Simulation summary

We ran GGA-PBE on WSiC2 (P6_3mc) (+3% equibiaxial strain in (0001), other strain components zero) and found that its electronic density of states near the Fermi level (within about 0.2 eV) is 0.483 states/eV per atom, its ΔE vs. the undeformed cell is 31.89 meV per atom and its ⟨σ∥⟩ (tension positive) is 13.61 GPa.

When MoVS4 (P-6m2) is calculated with vdW-DF-cx, the electronic density of states near the Fermi level (within about 0.2 eV) is 0.315 states/eV per atom, the spin polarisation in the vicinity of the Fermi level is -36.87 % and the highest spin moment of any atom is 0.770 μB.

When Hf4ZnSn (C2/m) (+1.5% (001) biaxial strain) is calculated with revPBE, the electronic density of states near the Fermi level (within about 0.2 eV) is 0.449 states/eV per atom, the ΔE vs. the undeformed cell is 4.542 meV per atom and the ⟨σ∥⟩ (tension positive) is 2.447 GPa.

We ran TPSS on AlVGe2 (R3m) (at 5 GPa) (remark: doubtful) and found that its electronic density of states near the Fermi level (within about 0.2 eV) is 0.643 states/eV per atom.

We ran GGA-PBE on Ba2NbSnO6 (P4/mmm) (at 10 GPa) and found that its electronic density of states near the Fermi level (within about 0.2 eV) is 0.318 states/eV per atom.

We ran rSCAN on NbSnSe2Te2 (P2/m) and found that its electronic density of states near the Fermi level (within about 0.2 eV) is 0.431 states/eV per atom.

We ran GGA-PBE on Ba2RuNbO6 (P4/mmm) (at 1.5 GPa) and found that its electronic density of states near the Fermi level (within about 0.2 eV) is 0.338 states/eV per atom, its spin polarisation in the vicinity of the Fermi level is 2.74 % and its highest spin moment of any atom is 0.089 μB.

When NbMoS4 (P2/m) (at 1 GPa) is calculated with GFN1-xTB (tight binding), the electronic density of states near the Fermi level (within about 0.2 eV) is 0.747 states/eV per atom.

When Sc3CoBC3 (Cm) (+1.5% uniaxial deformation along [100]) is calculated with GGA-PBEsol, the electronic density of states near the Fermi level (within about 0.2 eV) is 0.419 states/eV per atom.

When CoNi2Al6 (I4/mmm) is calculated with GGA-PBE, the electronic density of states near the Fermi level (within about 0.2 eV) is 0.540 states/eV per atom.

We ran GGA-PBE on L10 iron palladium and found that its electronic density of states near the Fermi level (within about 0.2 eV) is 0.625 states/eV per atom, its average Fermi velocity is 4.915 10⁵ m/s, its spin polarisation in the vicinity of the Fermi level is -55.43 % and its highest spin moment of any atom is 3.029 μB. In experiments on it, the ordered moment is 3.01 μB (for Fe, extrapolated from room temperature to 0 K, by neutron diffraction).

We ran PBE+D3(BJ) on Ga4NSb3 (P-4m2) and found that its electronic density of states near the Fermi level (within about 0.2 eV) is 0.216 states/eV per atom.

When InGaPSb (Pm) is calculated with GGA-PBE, the electronic density of states near the Fermi level (within about 0.2 eV) is 0.072 states/eV per atom.

We ran GGA-PBE on Ir2Cu (I4/mcm) and found that its electronic density of states near the Fermi level (within about 0.2 eV) is 1.401 states/eV per atom.

We ran GGA-PBE on NbVNi6 (C2/m) (+2% uniaxial deformation along [001]) and found that its electronic density of states near the Fermi level (within about 0.2 eV) is 0.536 states/eV per atom.

We ran GGA-PBE on PbCdSe2 (P-6m2) (in the PbZnSe2 lattice) and found that its electronic density of states near the Fermi level (within about 0.2 eV) is 0.388 states/eV per atom.

We ran GGA-PBEsol on rock-salt scandium(III) nitride and found that its electronic density of states near the Fermi level (within about 0.2 eV) is 0.029 states/eV per atom, its G_VRH is 169.3 GPa, its isotropic Young's modulus in the Voigt–Reuss–Hill (VRH) scheme is 402.6 GPa, its elastic stiffness c11 is 437.5 GPa, its elastic stiffness c12 is 105.0 GPa and its elastic stiffness c44 is 171.4 GPa.

We ran DFT-LDA on rock-salt NbC (Fm-3m) (+1.6% biaxial strain in the (001) plane) and found that its electronic density of states near the Fermi level (within about 0.2 eV) is 0.365 states/eV per atom, its average Fermi velocity is 8.102 10⁵ m/s, its ΔE vs. the undeformed cell is 12.49 meV per atom and its ⟨σ∥⟩ (tension positive) is 12.27 GPa.

When Ta3Mo4 (C2/m) is calculated with GGA-PBE, the electronic density of states near the Fermi level (within about 0.2 eV) is 0.495 states/eV per atom.

When Cu6ZnGe (P-6m2) (-1.6% (0001) biaxial strain) is calculated with DFT-LDA, the electronic density of states near the Fermi level (within about 0.2 eV) is 0.283 states/eV per atom.

We ran GGA-PBEsol on VNbO4 (I-4m2) and found that its electronic density of states near the Fermi level (within about 0.2 eV) is 0.571 states/eV per atom, its highest spin moment of any atom is 1.646 μB and its ΔE relative to Pc is 42.35 meV per atom.

When AuAlN2 (R3m) is calculated with GGA-PBEsol, the electronic density of states near the Fermi level (within about 0.2 eV) is 0.582 states/eV per atom and the average Fermi velocity is 2.938 10⁵ m/s.

We ran r²SCAN on a nanosheet of MoNbTe4 and found that its electronic density of states near the Fermi level (within about 0.2 eV) is 0.627 states/eV per atom.

We ran LAK on Ni3Fe (R-3m) and found that its electronic density of states near the Fermi level (within about 0.2 eV) is 0.786 states/eV per atom, its average Fermi velocity is 3.993 10⁵ m/s, its spin polarisation in the vicinity of the Fermi level is -68.94 % and its highest spin moment of any atom is 2.865 μB. Experimentally, Fe0.25Ni0.75 (Pm-3m) has an ordered moment of 3.1 μB (single crystal, for Fe, 300 K, atomically ordered, neutron scattering).

When B2 cobalt monosilicide is calculated with GGA-PBEsol, the electronic density of states near the Fermi level (within about 0.2 eV) is 0.877 states/eV per atom, the average Fermi velocity is 2.536 10⁵ m/s, the spin polarisation in the vicinity of the Fermi level is -54.13 %, the highest spin moment of any atom is 0.521 μB and the ΔE relative to P213 is 208.5 meV per atom.

We ran GGA-PBE on fluorite-type CoSi2 (Fm-3m) (-3% biaxial strain in the (001) plane) and found that its electronic density of states near the Fermi level (within about 0.2 eV) is 0.351 states/eV per atom, its average Fermi velocity is 7.140 10⁵ m/s, its ΔE vs. the undeformed cell is 14.78 meV per atom and its ⟨σ∥⟩ (tension positive) is -6.013 GPa.

When LiMg2Ga (Fm-3m) is calculated with GGA-PBE, the electronic density of states near the Fermi level (within about 0.2 eV) is 0.283 states/eV per atom, the average Fermi velocity is 6.864 10⁵ m/s, the orientationally averaged unscreened plasma frequency is 4.438 eV and the orientation-averaged ρλ product is 18.70 10⁻¹⁶ Ω m².

When Si2CGe (Cm) is calculated with GGA-PBE, the electronic density of states near the Fermi level (within about 0.2 eV) is 0.112 states/eV per atom.

When B2 YZn is calculated with r²SCAN (remark: doubtful), the electronic density of states near the Fermi level (within about 0.2 eV) is 0.883 states/eV per atom and the average Fermi velocity is 3.941 10⁵ m/s.

When disodium disulfide (Pm-3m) (at 6 GPa) is calculated with GGA-PBEsol, the electronic density of states near the Fermi level (within about 0.2 eV) is 0.750 states/eV per atom and the average Fermi velocity is 5.839 10⁵ m/s.

When rock-salt TiN (Fm-3m) is calculated with GGA-PBEsol, the electronic density of states near the Fermi level (within about 0.2 eV) is 0.403 states/eV per atom, the average Fermi velocity is 7.327 10⁵ m/s, the G_VRH is 199.4 GPa, the isotropic Young's modulus in the Voigt–Reuss–Hill (VRH) scheme is 489.9 GPa, the elastic stiffness c12 is 131.0 GPa and the elastic stiffness c44 is 169.2 GPa. Experiment gives TiN (Fm-3m) a shear modulus of 173 GPa (Brillouin scattering), a Young's modulus of 450 GPa (298 K), a C12 of 165 GPa (cubic) and a C44 of 163 GPa (cubic).

When IrCu2 (P-3m1) (-1.5% biaxial strain in the (0001) plane) is calculated with SCAN, the electronic density of states near the Fermi level (within about 0.2 eV) is 0.618 states/eV per atom.